intermetallic MnNiAl (space group P6₃/mmc) | SevenNet-l3i5 (machine-learned potential) | shear modulus (Hill average): 60.73 GPa | Young's modulus (Hill average): 159.3 GPa | elastic constant C11: 302.6 GPa | elastic constant C12: 153.3 GPa | elastic constant C13: 62.49 GPa | elastic constant C33: 182.4 GPa
Fe4Pt3Pd (space group Cmmm) | PET-OMat-S (machine-learned potential) | shear modulus (Hill average): 85.20 GPa | Young's modulus (Hill average): 221.4 GPa | Poisson's ratio (Hill average): 0.299
yttrium scandium boride YSc₃B₈ (space group P6/mmm) | MACE-MPA-0 (machine-learned potential) | shear modulus (Hill average): 165.8 GPa | Young's modulus (Hill average): 393.6 GPa | elastic constant C11: 461.0 GPa | elastic constant C12: 66.42 GPa | elastic constant C13: 113.1 GPa | elastic constant C33: 378.2 GPa
CoCuGa3 (space group P3m1) | SevenNet-0 (machine-learned potential) | shear modulus (Hill average): 26.45 GPa | Young's modulus (Hill average): 73.45 GPa | elastic constant C11: 141.2 GPa | elastic constant C12: 93.74 GPa | elastic constant C13: 81.08 GPa | elastic constant C33: 198.1 GPa
intermetallic CoPdNi (space group P3m1) | PET-OMat-S (machine-learned potential) | shear modulus (Hill average): 81.57 GPa | Young's modulus (Hill average): 213.0 GPa | elastic constant C11: 315.4 GPa | elastic constant C12: 132.4 GPa | elastic constant C13: 103.0 GPa | elastic constant C33: 333.9 GPa
Nb₈As₇P (space group P1) | PET-OMAD-S (machine-learned potential) | shear modulus (Hill average): 77.38 GPa | Young's modulus (Hill average): 199.6 GPa | highest zone-centre vibration of the computed cell: 353.2 cm⁻¹ | energy of mixing from NbP and NbAs in the I41md structure: 2.298 meV/atom
Sn₂Ge₃Se₂TeS₂ (space group Cm) | SevenNet-l3i5 (machine-learned potential) | shear modulus (Hill average): 9.12 GPa | Young's modulus (Hill average): 24.20 GPa | highest zone-centre vibration of the computed cell: 233.7 cm⁻¹ | Poisson's ratio (Hill average): 0.326 | longitudinal speed of sound in a polycrystal: 2.650 km/s | transverse speed of sound in a polycrystal: 1.346 km/s
intermetallic Co₄AlGa₃ (space group Im-3m) | PET-OMat-S (machine-learned potential) | shear modulus (Hill average): 67.72 GPa | Young's modulus (Hill average): 179.7 GPa | highest zone-centre vibration of the computed cell: 332.7 cm⁻¹ | energy of mixing from CoGa and CoAl in the Pm-3m structure: -0.210 meV/atom | Poisson's ratio (Hill average): 0.327 | longitudinal speed of sound in a polycrystal: 5.647 km/s
Hg₅Se₂Te₃ (space group C2) | PET-OMat-S+D3(BJ) (machine-learned potential) | shear modulus (Hill average): 13.16 GPa | Young's modulus (Hill average): 35.73 GPa
zirconium titanium nitride ZrTi₂N₃ (space group C2/m) | PET-OMat-S (machine-learned potential) | shear modulus (Hill average): 138.6 GPa | Young's modulus (Hill average): 351.1 GPa | Poisson's ratio (Hill average): 0.266 | longitudinal speed of sound in a polycrystal: 8.509 km/s | transverse speed of sound in a polycrystal: 4.802 km/s | elastic Debye temperature: 725.3 K
3C-GaP | GFN1-xTB (tight binding) | shear modulus (Hill average): 36.94 GPa | Young's modulus (Hill average): 94.07 GPa | elastic constant C11: 104.2 GPa | elastic constant C12: 51.60 GPa | elastic constant C44: 46.40 GPa | Poisson's ratio (Hill average): 0.273 [lab value: shear modulus 56.5 GPa, Young's modulus 142.9 GPa (zincblende, isotropic polycrystal average), C11 141.2 GPa (single crystal, 300 K), C12 62.5 GPa (cubic, single crystal), C44 70.3 GPa (zincblende, 300 K), Poisson's ratio 0.31 (single crystal)]
Zn₅S₄Te (space group I-4m2) | PET-OMat-S (machine-learned potential) | shear modulus (Hill average): 29.10 GPa | Young's modulus (Hill average): 75.44 GPa | elastic constant C11: 110.6 GPa | elastic constant C12: 25.86 GPa | elastic constant C13: 49.58 GPa | elastic constant C33: 84.73 GPa
Si3GeSn2 (space group P3m1) | GGA-PBE | shear modulus (Hill average): 38.20 GPa | Young's modulus (Hill average): 94.16 GPa | elastic constant C11: 110.7 GPa | elastic constant C12: 35.58 GPa | elastic constant C13: 26.94 GPa | elastic constant C33: 127.7 GPa
gallium indium nitride GaInN₂ (space group P3m1) | r²SCAN | shear modulus (Hill average): 74.70 GPa | Young's modulus (Hill average): 193.9 GPa | elastic constant C11: 259.9 GPa | elastic constant C12: 109.9 GPa | elastic constant C13: 96.10 GPa | elastic constant C33: 320.7 GPa
Li2Fe2PAs (space group P4mm) | PET-OMat-S (machine-learned potential) | shear modulus (Hill average): 38.98 GPa | Young's modulus (Hill average): 97.97 GPa | elastic constant C11: 135.7 GPa | elastic constant C12: 20.05 GPa | elastic constant C13: 48.41 GPa | elastic constant C33: 99.38 GPa
InGaAlAs3 (space group Imm2) | PET-OMAD-S (machine-learned potential) | shear modulus (Hill average): 30.21 GPa | Young's modulus (Hill average): 77.82 GPa
intermetallic TiFeCo₂ (space group Fm-3m) | MACE-MPA-0 (machine-learned potential) | shear modulus (Hill average): 50.99 GPa | Young's modulus (Hill average): 139.6 GPa | highest zone-centre vibration of the computed cell: 249.2 cm⁻¹ | Poisson's ratio (Hill average): 0.369 | longitudinal speed of sound in a polycrystal: 5.730 km/s | transverse speed of sound in a polycrystal: 2.609 km/s
zinc blende SiGe | WC | shear modulus (Hill average): 57.67 GPa | Young's modulus (Hill average): 140.1 GPa | energy of mixing from Si and Ge in the Fd-3m structure: 20.38 meV/atom | Poisson's ratio (Hill average): 0.215 | longitudinal speed of sound in a polycrystal: 6.424 km/s | transverse speed of sound in a polycrystal: 3.871 km/s
zinc nickel oxide ZnNi₃O₄ (space group Pm-3m) | rigid-ion Morse (force field) (remark: not the ground state) | shear modulus (Hill average): 116.4 GPa | Young's modulus (Hill average): 291.0 GPa | highest zone-centre vibration of the computed cell: 677.2 cm⁻¹ | energy of mixing from NiO and ZnO in the Fm-3m structure: 0.236 meV/atom | Poisson's ratio (Hill average): 0.250 | longitudinal speed of sound in a polycrystal: 7.104 km/s
Zn₃Hg₃Te₂SSe₃ (space group P31m) | GGA-PBE (remark: doubtful) | shear modulus (Hill average): 16.04 GPa | Young's modulus (Hill average): 42.93 GPa | Poisson's ratio (Hill average): 0.339 | longitudinal speed of sound in a polycrystal: 3.185 km/s | transverse speed of sound in a polycrystal: 1.573 km/s | elastic Debye temperature: 172.7 K
cubic CsCdCl3 (space group Pm-3m) | GGA-PBE | shear modulus (Hill average): 13.98 GPa | Young's modulus (Hill average): 36.28 GPa | elastic constant C11: 52.26 GPa | elastic constant C12: 18.68 GPa | elastic constant C44: 12.37 GPa | Poisson's ratio (Hill average): 0.298
Zr2TiPdSi4 (space group Pm) | SevenNet-0 (machine-learned potential) (remark: doubtful: it relaxed to a cell whose proportions differ from the given one's by over 8%) | shear modulus (Hill average): 36.97 GPa | Young's modulus (Hill average): 101.2 GPa | Poisson's ratio (Hill average): 0.369
Na2Li4CdCl8 (space group I4/mmm) | PBEsol+D3(BJ) | shear modulus (Hill average): 19.61 GPa | Young's modulus (Hill average): 48.37 GPa | highest zone-centre vibration of the computed cell: 361.2 cm⁻¹ | Poisson's ratio (Hill average): 0.233 | longitudinal speed of sound in a polycrystal: 4.538 km/s | transverse speed of sound in a polycrystal: 2.677 km/s
PbCdTe2 (space group R-3m) | MACE-MPA-0 (machine-learned potential) | shear modulus (Hill average): 16.02 GPa | Young's modulus (Hill average): 42.63 GPa | elastic constant C11: 61.96 GPa | elastic constant C12: 33.86 GPa | elastic constant C13: 30.70 GPa | elastic constant C33: 62.46 GPa
sphalerite (ZnS) | Stillinger-Weber (force field) | shear modulus (Hill average): 21.85 GPa | Young's modulus (Hill average): 60.01 GPa | elastic constant C11: 104.6 GPa | elastic constant C12: 66.21 GPa | elastic constant C44: 23.82 GPa | Poisson's ratio (Hill average): 0.373 [lab value: shear modulus 31.5 GPa (295 K, Voigt-Reuss-Hill average of measured elastic constants), Young's modulus 74.5 GPa (Cleartran), C11 108 GPa (cubic, single crystal, 298 K), C12 67 GPa (cubic), C44 43.6 GPa (cubic, single crystal), Poisson's ratio 0.31 (cubic, polycrystal, 293 K)]
chromium molybdenum boride CrMo₂B₁₂ (space group Immm) | SevenNet-0 (machine-learned potential) | shear modulus (Hill average): 111.2 GPa | Young's modulus (Hill average): 290.2 GPa | highest zone-centre vibration of the computed cell: 819.9 cm⁻¹ | energy of mixing from CrB4 and MoB4 in the Immm structure: 42.24 meV/atom
Al₂In₈P₆Sb₃As (space group Pm) | PET-MAD-S 1.6 (machine-learned potential) | shear modulus (Hill average): 26.82 GPa | Young's modulus (Hill average): 69.71 GPa | highest zone-centre vibration of the computed cell: 371.1 cm⁻¹ | energy of mixing from In4AlP3As2 and In4AlP3Sb2 in the R3m structure: -0.164 meV/atom | Poisson's ratio (Hill average): 0.299 | Vickers hardness (empirical estimate): 4.050 GPa
In₄AsP₃ (space group P-43m) | PET-OMat-S (machine-learned potential) | shear modulus (Hill average): 29.85 GPa | Young's modulus (Hill average): 75.84 GPa | elastic constant C11: 81.14 GPa | elastic constant C12: 42.07 GPa | elastic constant C44: 39.65 GPa | Poisson's ratio (Hill average): 0.271
tungsten aluminum carbide W₃AlC₂ (space group P6₃/mmc) | PET-OMAD-S (machine-learned potential) | shear modulus (Hill average): 87.38 GPa | Young's modulus (Hill average): 233.3 GPa | elastic constant C11: 313.9 GPa | elastic constant C12: 161.2 GPa | elastic constant C13: 209.2 GPa | elastic constant C33: 360.7 GPa
tin lead germanide SnPbGe₂ (space group Pm) | PET-MAD-S 1.6 (machine-learned potential) | shear modulus (Hill average): 21.97 GPa | Young's modulus (Hill average): 57.00 GPa | highest zone-centre vibration of the computed cell: 240.4 cm⁻¹ | Poisson's ratio (Hill average): 0.297 | longitudinal speed of sound in a polycrystal: 3.442 km/s | transverse speed of sound in a polycrystal: 1.850 km/s
MgBe3O4 (space group Cm) | MACE-MPA-0 (machine-learned potential) | shear modulus (Hill average): 82.84 GPa | Young's modulus (Hill average): 214.1 GPa
iron zinc mercury carbide Fe₆ZnHgC₂ (space group Fm-3m) | MACE-MPA-0 (machine-learned potential) | shear modulus (Hill average): 104.8 GPa | Young's modulus (Hill average): 271.8 GPa | highest zone-centre vibration of the computed cell: 595.3 cm⁻¹ | energy of mixing from Fe3ZnC and Fe3HgC in the Pm-3m structure: 10.32 meV/atom